CuCsO₂ (space group Cmcm); r2SCAN+U; volume: 22 Å³ per atom [expt.: volume = 21.59 Å³/atom (diffraction)]
MoBO3 (space group R-3c); r2SCAN+U; total magnetic moment per atom: 0.0 μ_B/atom
C40 NbSi₂ (space group P6₂22), (112̄2) surface plane; r²SCAN; WF: 4.5 eV [expt.: NbSi2 (P6222): work function = 4.19 eV (298 K)]
Ag2CdGeS4 (space group P-42m); r²SCAN; formation energy per atom: -0.4 eV/atom
InCd₂AsS₂ (space group Cmc2₁); r2SCAN+rVV10; volume: 26 Å³ per atom
Pb2Se7O16 (space group P1); GGA-PBEsol; formation energy per atom: -0.9 eV/atom
NH₄Na₂Tl₃Be₂InAlF₁₄ (space group P1); r2SCAN+rVV10; formation energy per atom: -2.5 eV/atom
Bi7Te (space group P-3m1); r2SCAN+rVV10, from the optical spectrum; Drude plasma frequency: 1.51 eV
Cs2Nd2(SeO3)(TeO3)I4 (space group Pm); HSE06; volume: 29 Å³ per atom
Ti₂Zr (space group Cmcm); r²SCAN; formation energy per atom: 0.0 eV/atom
AlCuSi₂As₄ (space group Pc); r²SCAN; formation energy per atom: -0.2 eV/atom
rock-salt NaH; r2SCAN+rVV10; bulk modulus B0: 25 GPa [expt.: bulk modulus = 19.4 GPa (powder, high-pressure X-ray diffraction)]
Pb₅Ca (space group P4/mmm); r²SCAN; ρ_calc: 9.83 g/cm³; energy relative to the most stable decomposition products: 19 meV/atom; atomisation energy per atom: 2.95 eV/atom; Fermi-level density of states: 0.31 per eV per atom
Re2IrB6 (space group Cmcm); r²SCAN; volume: 9 Å³ per atom
PbPtS3 (space group Pnma); r2SCAN+rVV10; ρ_calc: 8.00 g/cm³; energy relative to the most stable decomposition products: 29 meV/atom; atomisation energy per atom: 4.20 eV/atom
Na₃SrFe₂P₃O₁₂ (space group R3̄c); r2SCAN+U; computed direct band gap: 3.03 eV